Computed values

HLE17 run on BSi2P [I-42d], at 8 GPa finished: calculated minimum direct band gap = 1.124 eV
r2SCAN+rVV10 run on V4C3 [Cmmm] finished: density of states within about 0.2 eV of the Fermi energy = 0.571 states/eV per atom
r2SCAN+rVV10 run on MgMoSe4 [C2/c] finished: cell length a = 7.422 angstrom, b = 15.49 angstrom, cell length c = 6.228 angstrom, crystal density = 4.930 g/cc, mean nearest-neighbor separation = 2.442 angstrom, interaxial angle β in the conventional cell = 124.9 °
r²SCAN run on zincblende MgTe, +0.8% uniaxial strain along [001] finished: lowest ω_opt(Γ) (< 0 if imaginary) = 237.5 1/cm, directionally averaged lattice thermal conductivity κ_L at 300 K = 19.59 W/(m K), in-plane (⊥ c) lattice thermal conductivity at 300 K = 19.41 W/(m K), c-axis component of the lattice thermal conductivity tensor at 300 K = 19.94 W/(m K), direction-averaged lattice contribution to the thermal conductivity at 300 K with every element isotopically pure = 20.81 W/(m K)
r²SCAN run on ordered MgHfAs0.5P1.5 [Pm], at 3 GPa finished: average volume per atom = 18.6 Å3/atom
LDA run on delafossite AgAlO2 [R-3m] finished: average volume per atom = 10.7 Å3/atom; vs lab value: AgAlO2 (P63/mmc): volume 11.09 Å³/atom (diffraction)
PBEsol+SOC run on TiIn [P4/mmm] finished: calculated electronic band gap = 0.00 eV
HISS run on Ru2CuAl [Fm-3m] (remark: without LO-TO splitting) finished: maximum zone-center phonon frequency (no LO-TO splitting) = 335 1/cm
GGA-PBEsol run on NbO [Pm-3m] finished: electron-phonon interaction constant lambda = 0.466, electronic MFP λ_e (T = 300 K) = 9.147 nm
r²SCAN run on ordered Rb0.25K0.5Na0.25Cl [P2/m] finished: lowest ω_opt(Γ) (< 0 if imaginary) = 52.80 1/cm, ⟨ε_∞⟩ = 2.286, long-wavelength refractive index n_∞ averaged over polarisation directions = 1.512
r²SCAN run on ordered GeTe0.25Se1.75 [P3m1] (remark: doubtful: the cell and its end members may not have kept one structure) finished: energy of mixing ΔE_mix (reference states: GeTe2 and GeSe2, both in space group P-3m1) = 15.66 meV atom⁻¹
MACE-MPA-0 (machine-learned potential) run on Cs2Cd2SnTe4 [C2/m], -1% uniaxial strain along [100] finished: average volume per atom = 40.1 Å3/atom
PET-MAD-S 1.6 (machine-learned potential) run on Pb2SiC3 [P3m1] finished: highest zone-center phonon frequency of the computed cell = 900.6 1/cm
GGA-PBEsol run on Ca2HfZrAs4 [P2/m] (remark: without LO-TO splitting) finished: maximum zone-center phonon frequency (no LO-TO splitting) = 241 1/cm
vdW-DF3-opt2 run on PdAuIn2 [P4/mmm], at 10 GPa finished: density of states within about 0.2 eV of the Fermi energy = 0.247 states/eV per atom, mean Fermi speed = 11.10 10⁵ m/s
HSE06+D3 run on SnCl3 [C2/m], at 2 GPa (remark: doubtful: the cells may differ in a second way, such as a distortion that only some of them made, so their differences needn't come from the stated change) finished: lowest ω_opt(Γ) (< 0 if imaginary) = 38.17 1/cm